## Nb2Se5 (space group No. 139)
SevenNet-l3i5 (machine-learned potential) results
elastic stiffness coefficient c11: 52.96 GPa
elastic stiffness coefficient c12: 55.29 GPa
elastic stiffness coefficient c13: 31.54 GPa
elastic stiffness coefficient c33: 44.50 GPa
elastic stiffness coefficient c44: 5.90 GPa

## LaBiAl2O6 (space group No. 132)
DFT (PBEsol) results
harmonic average of the effective mass of holes over crystal directions: 1.029 m_e

## 4H-silicon carbide, under uniaxial strain of +2% in the [0001] direction
EDIP (force field) results
volume: 10.5 Å3/atom
measured: unstrained SiC (R3m): volume 10.34 Å³/atom (diffraction)

## Mg3CdZn4O8 (space group No. 6), uniaxial strain ∥ [001]: +2%, transverse dimensions constant
DFT (PBEsol) results
average distance from each atom to its closest neighbor: 1.994 Å
d_min(Mg–first shell): 1.974 Å
d_max from Mg to its first coordination shell: 2.019 Å

## Co3SeSn2Te (space group No. 160), biaxial ε∥ = -3%, (10-10) plane
PET-OMat-S (machine-learned potential) results
volume: 17.3 Å3/atom

## PbSi3C4 (space group No. 8)
DFT (PBEsol) results
mass density: 5.854 g/cm^3
average distance from each atom to its closest neighbor: 1.927 Å
cell length a: 12.00 Å
cell parameter along the b axis: 3.218 Å
cell parameter along the c axis: 5.606 Å
cell angle beta (conventional cell): 117.2 deg

## Fe2Co3Pt (space group No. 65)
DFT (PBEsol) results
cell length a: 4.104 Å
cell parameter along the b axis: 12.16 Å
cell parameter along the c axis: 2.803 Å
mass density: 11.48 g/cm^3
average distance from each atom to its closest neighbor: 2.409 Å
d_min(Pt–first shell): 2.485 Å

## CuAu-ordered GaInP2 (space group P-4m2)
DFT (PBE) results
formation energy from the elements: -0.30 eV atom⁻¹

## Y2GeSiO7 (space group Cm)
DFT (PBEsol) results
remark: doubtful: it includes the strain energy of another functional's geometry
formation energy from the elements: -2.98 eV atom⁻¹

## hafnium silicate (space group No. 216)
DFT (PBEsol) results
electron effective mass: 0.65 m_e

## lead hafnate (space group No. 221), at the lattice parameters of PbTiO3
mBJ results
harmonic average of the effective mass of holes over crystal directions: 0.504 m_e

## Co2OS (space group No. 115), non-spin-polarized
r2SCAN meta-GGA results
remark: doubtful: it includes the strain energy of another functional's geometry
ΔE vs. the FM-initialized calculation: 105.9 meV per Co atom

## PtCd2Zn (space group No. 123)
DFT-LDA results
formation energy from the elements: -0.13 eV atom⁻¹

## zirconium ditelluride, two-dimensional structure, +0.5% uniaxial strain along the shortest lattice vector
DFT (PBEsol) results
remark: without LO-TO splitting
top zone-centre optical mode: 214 cm⁻¹

## Al3GaN4 (space group No. 186)
DFT-LDA results
remark: doubtful: it includes the strain energy of another functional's geometry
formation energy from the elements: -1.52 eV atom⁻¹

## PtNiGe2 (space group No. 26), uniaxial strain ∥ [010]: +2.4%, transverse dimensions constant
PET-OMat-S (machine-learned potential) results
strain energy: 4.695 meV/atom
longitudinal stress in uniaxial tension (+) or compression (−): 3.903 GPa

## W3Mo (space group No. 10), under uniaxial strain of -0.75% in the [100] direction
TPSS results
density of states N(E) averaged over approximately EF ± 0.2 eV: 0.482 states/eV per atom

## zinc telluride (space group No. 160)
PET-OMat-S (machine-learned potential) results
Debye temperature derived from elastic moduli: 199.8 K
measured: ZnTe (F-43m): Debye temperature 225 K (from low-temperature elastic constants, on a single crystal)

## Cu4SnSiO8 (space group No. 10)
r2SCAN meta-GGA results
density of states N(E) averaged over approximately EF ± 0.4 eV: 0.492 states/eV per atom

## zincblende aluminum phosphide (space group No. 216), +2% biaxial strain parallel to (001), zero out-of-plane strain
DFT (PBEsol) results
calculated smallest valence-to-conduction band gap at the same k-point: 2.743 eV
measured: unstrained AlP (zincblende, F-43m): smallest direct gap 3.62 eV (298 K)

## GeSi5 (space group Imm2)
DFT (PBEsol) results
d_max from Ge to its first coordination shell: 2.400 Å

## CuAu-I ordered GaInAs2 (space group P-4m2), +1% biaxial strain in the (001) plane
r2SCAN meta-GGA results
volume: 25.8 Å3/atom

## GeBiSbTe4 (space group No. 160), -1.5% biaxial strain parallel to (0001), zero out-of-plane strain
DFT-LDA results
strain energy: 4.850 meV/atom
mean in-plane stress σ∥ (positive = tensile): -1.770 GPa

## ilmenite-type MnSnO3 (space group R-3), +1.5% uniaxial strain along [1-100]
PBE0 results
magnetic moment per atom: 0.00 μ_B/atom